Q: What does DFT (PBEsol) give for a Sb dopant on a Ge site (7-fold site) in NiPt₅Ge₃Si (Amm2, orthorhombic) (1-in-9 replacement)?
A: The density of states within about 0.4 eV of the Fermi energy is 0.390 states/eV per atom.

Q: What does rev-vdW-DF2 give for NbInSe₂Te₂ (P2/m, monoclinic) (remark: doubtful: the average over energy may be far from the value at the Fermi level itself, and can even change the other way)?
A: The density of states within about 0.4 eV of the Fermi energy is 0.443 states/eV per atom.

Task: estimate the DFT (PBE) result for ordered Zn₀.₅Cd₀.₅O (P4/mmm, tetragonal).
Answer: density of states within about 0.4 eV of the Fermi energy 0.043 states/eV per atom, isotropic shear modulus μ (Hill approximation) 49.62 GPa, E_Hill 133.2 GPa, enthalpy of mixing ΔH_mix from the Fm-3m end members CdO and ZnO 101.7 meV atom⁻¹, Poisson's ratio from the Hill-averaged bulk and shear moduli 0.343 and polycrystalline longitudinal sound velocity 5.375 km s⁻¹

Task: estimate the vdW-DF2 result for a Se dopant on a S site (5-fold site) in covellite CuS (1-in-18 replacement).
Answer: density of states within about 0.4 eV of the Fermi energy 0.308 states/eV per atom

Task: estimate the DFT (r2SCAN) result for neutral Ge on the Si site (site 1 of 2) in Si₂CGe (Pmc2₁, orthorhombic) (32 atoms per supercell).
Answer: density of states within about 0.4 eV of the Fermi energy 0.078 states/eV per atom

In experiments on Co0.75Mn0.25 (alloy, Fm-3m), the ordered moment is 0.6 μB (for Co, average moment).
Q: What does DFT (PBEsol) give for Co₃Mn (Pm-3m, cubic)?
A: The density of states within about 0.4 eV of the Fermi energy is 1.428 states/eV per atom, the spin polarisation of the electronic states near the Fermi level is 36.36 %, the isotropic shear modulus μ (Hill approximation) is 167.9 GPa, the E_Hill is 387.9 GPa, the largest atomic spin magnetic moment is 2.076 Bohr magnetons and the alloy formation energy referenced to the Fm-3m phases of manganese and cobalt is -1.803 meV atom⁻¹.

Task: estimate the DFT (PBE) result for a neutral Mg vacancy (next to 2 Au and 10 Mg) in Mg5Au (R32) (24-atom cell).
Answer: density of states within about 0.4 eV of the Fermi energy 0.374 states/eV per atom

Q: What does DFT (LDA) give for CaMgGe2Si2 (R3m)?
A: The density of states within about 0.4 eV of the Fermi energy is 0.228 states/eV per atom.